First-principles data

Within LAK, LaMnCo (Imma, #74) (+3% equibiaxial strain in (001)) is found to have a total magnetic moment per atom of 1.27 μB per atom.
tin(II) telluride (P6₃/mmc, #194) (initial structure: NiAs type) was studied in AM05 (remark: doubtful: it includes the strain energy of another functional's geometry), where its ΔE relative to the B1 phase equals 54.59 meV per atom.
Within GGA-PBEsol, TlPb₃ (Fm3̄m, #225) is found to have a V/N of 29.7 Å^3/atom.
Within GGA-PBEsol, TaNb₂C₃ (P6̄m2, #187) (-1.2% equibiaxial strain in (0001)) is found to have an a-axis length of 3.641 Å, a c lattice constant of 13.22 Å, a volumetric mass density of 8.812 g/cm³, a nearest-neighbor distance averaged over all atoms of 2.102 Å, a shortest Nb–X distance (X in the first shell) of 2.102 Å and a largest Nb–ligand distance in the first coordination shell of 2.212 Å.
W₆Ir₅Pt (Pmm2, #25) (P = 10 GPa) was studied in GGA-PBE, where its near-Fermi-level density of states (DOS, window half-width ≈ 0.4 eV) equals 0.554 states/eV per atom.
Mg₂AgPt (Fm3̄m, #225) (P = 8 GPa) was studied in PET-OMAD-S (machine-learned potential), where its min. optical phonon freq. at Γ (imag. as negative) equals 109.3 cm-1.
Within DFT-LDA, FePtNi₂ (R3̄m, #166) is found to have a calculated VBM–CBM gap of 0.00 eV.
Within GGA-PBE, Mg2TiGeO6 (R3) (on the lattice of Mg2SnGeO6) (remark: doubtful) is found to have a m_h* (harmonic average over directions) of 4.411 mₑ.
Within RPBE, orthorhombic magnesium silicon nitride (Pna2₁, #33) (+1% equibiaxial strain in (010)) is found to have a m_h* (harmonic average over directions) of 1.450 mₑ.
Within DFT-LDA, niobium arsenide (I4₁md, #109) is found to have a bulk modulus B_0 of 186 GPa. When NbAs (I41md) is measured, the bulk modulus is 179.6 GPa (tetragonal, powder, 300 K, high-pressure XRD).
Within PBE+D3(BJ), ilmenite cadmium metastannate (R3̄, #148) is found to have a formation energy per atom of -1.57 eV/atom.
Within GGA-PBE, Sn2Si3Ge5 (Imm2) (+2% biaxial strain in the (001) plane, other dimensions held) is found to have a strain energy per atom of 8.001 meV per atom and an avg. in-plane stress (+ = tension) of 2.568 GPa.
TaNi₃ (Fm3̄m, #225) was studied in PET-OMat-S (machine-learned potential) (remark: without LO-TO splitting), where its top zone-centre optical mode equals 232 cm-1.
Au₆CSi₂ (P6̄2m, #189) was studied in PET-OMat-S (machine-learned potential), where its V/N equals 17.4 Å^3/atom.
cubic perovskite CsCdF3 (Pm-3m) (+2.4% uniaxial strain along [001]) was studied in PBE+D3, where its average electron effective mass equals 0.39 mₑ.
Within GGA-PBEsol, CsLiNiF₆ (F4̄3m, #216) is found to have an average electron effective mass of 3.28 mₑ.
CdSnO₂ (P4mm, #99) (lattice fixed to that of MgSnO₂) was studied in HSE06@PBE, where its calculated VBM–CBM gap equals 1.00 eV.
Co₄MgGe (P6̄m2, #187) was studied in SevenNet-l3i5 (machine-learned potential), where its V/N equals 12.0 Å^3/atom.
MgInGaO4 (R3m) was studied in GGA-PBEsol (remark: without LO-TO splitting), where its top zone-centre optical mode equals 645 cm-1.
Within GGA-PBE, PbSnSSe (R3m, #160) (P = 1 GPa) is found to have a V/N of 26.8 Å^3/atom.
Al4NPAs2 (I-4) was studied in GGA-PBE, where its average electron effective mass equals 0.21 mₑ.
Within GGA-PBEsol, AgLiH₂O₂ (Pm, #6) (P = 8 GPa) is found to have a largest Li–ligand distance in the first coordination shell of 1.882 Å and a relative volume change of -14.46 %.
FeNi (R3̄m, #166) was studied in GGA-PBE, where its near-Fermi-level density of states (DOS, window half-width ≈ 0.2 eV) equals 0.914 states/eV per atom, its average electron speed at the Fermi level equals 3.436 10⁵ m/s, its spin polarization near the Fermi level equals -61.29 % and its maximum spin magnetic moment on a single atom equals 2.563 μB. In the lab, Fe0.5Ni0.5 (alloy, Fm-3m) shows an ordered moment of 2.6 μB (for Fe, neutron diffraction and magnetometry).
NbTi2MoN4 (P4/mmm) (at 2 GPa) was studied in GGA-PBEsol, where its relative volume change equals -0.617 %.